First-principles data

Within PBE+D3(BJ), trigonal S3Se5Sn2W2 in P3m1, No. 156 is found to have a ρ of 7.184 g/cm3, a mean distance to the closest neighbouring atom of 2.590 angstrom, an a-axis lattice constant of 3.429 angstrom, a lattice parameter c of 24.88 angstrom and a mean distance between the tin site and the 6 closest atoms of 2.671 angstrom.
Within DFT (LDA), hexagonal C2CdSc4Sn in P-6m2, No. 187 is found to have a ρ of 5.204 g/cm3, a mean distance to the closest neighbouring atom of 2.472 angstrom, an a-axis lattice constant of 3.277 angstrom, a lattice parameter c of 14.93 angstrom and a mean distance between the scandium site and the 3 closest atoms of 2.245 angstrom.
Within DFT (r2SCAN), orthorhombic Al2InN6Sc3 in Amm2, No. 38 is found to have a ρ of 4.305 g/cm3, a mean distance to the closest neighbouring atom of 2.010 angstrom, an a-axis lattice constant of 4.481 angstrom, a unit-cell edge length b of 3.518 angstrom, a lattice parameter c of 18.97 angstrom and a mean distance between the indium site and the 5 closest atoms of 2.219 angstrom.
Measurements on unstrained PbTe (Fm-3m) find a density of 8.16 g/cm³ (given as specific gravity). Within DFT (PBE), rock-salt PbTe in Fm-3m, No. 225 (uniaxial [001] strain of +1.5%) is found to have a ρ of 7.764 g/cm3, a mean distance to the closest neighbouring atom of 3.279 angstrom, a shortest bond length from Pb to its first coordination sphere of 3.279 angstrom, a maximum first-shell Pb–neighbour separation r_max of 3.331 angstrom and an average lateral strain of -0.080 %.
In the lab, S2Sn (α) shows a density of 4.5 g/cm³. Within PBE+D3(BJ), hexagonal S2Sn in P63/mmc, No. 194 is found to have a ρ of 4.574 g/cm3, a mean distance to the closest neighbouring atom of 2.625 angstrom, an a-axis lattice constant of 3.588 angstrom, a lattice parameter c of 11.91 angstrom and a minimum nearest-neighbour distance for Sn of 2.625 angstrom.
trigonal AlAs3Ga2 in P3m1, No. 156 was studied in DFT (PBEsol), where its ρ equals 4.751 g/cm3, its mean distance to the closest neighbouring atom equals 2.453 angstrom, its a-axis lattice constant equals 4.010 angstrom, its lattice parameter c equals 9.818 angstrom and its mean distance between the arsenic site and the 4 closest atoms equals 2.455 angstrom.
Experimentally, AlLaSi (I41md) has a = 4.308, c = 14.662 Å (body-centered tetragonal, LaPtGe-type, powder x-ray diffraction). tetragonal AlLaSi in I41md, No. 109 was studied in DFT (PBE), where its ρ equals 4.692 g/cm3, its mean distance to the closest neighbouring atom equals 2.721 angstrom, its a-axis lattice constant equals 4.322 angstrom, its lattice parameter c equals 14.70 angstrom and its mean distance between the silicon site and the 3 closest atoms equals 2.472 angstrom.
Within DFT (PBE), trigonal AgBiCuSn in P3m1, No. 156 is found to have a ρ of 8.964 g/cm3, a mean distance to the closest neighbouring atom of 2.743 angstrom, an a-axis lattice constant of 4.401 angstrom, a lattice parameter c of 5.512 angstrom and a mean distance between the silver site and the 8 closest atoms of 2.929 angstrom.
monoclinic As3SbSeTe5 in Cm, No. 8 was studied in DFT (PBEsol), where its ρ equals 6.441 g/cm3, its mean distance to the closest neighbouring atom equals 2.800 angstrom, its a-axis lattice constant equals 19.37 angstrom, its unit-cell edge length b equals 4.059 angstrom, its lattice parameter c equals 7.036 angstrom and its conventional unit-cell parameter β equals 97.62 degrees.
TiTe in F-43m was studied in DFT (PBE), where its ρ equals 4.518 g/cm3, its mean distance to the closest neighbouring atom equals 2.756 angstrom, its a-axis lattice constant equals 6.366 angstrom and its minimum nearest-neighbour distance for Ti equals 2.756 angstrom.
rhombohedral PbSi7 in R3m, No. 160 was studied in DFT (PBEsol), where its ρ equals 3.817 g/cm3, its mean distance to the closest neighbouring atom equals 2.380 angstrom, its a-axis lattice constant equals 3.943 angstrom, its lattice parameter c equals 39.14 angstrom and its mean distance between the lead site and the 4 closest atoms equals 2.585 angstrom.
trigonal AuPd2 in P-3m1, No. 164 was studied in DFT (PBEsol), where its ρ equals 14.76 g/cm3, its mean distance to the closest neighbouring atom equals 2.757 angstrom, its a-axis lattice constant equals 2.792 angstrom, its lattice parameter c equals 6.830 angstrom and its mean distance between the palladium site and the 12 closest atoms equals 2.785 angstrom.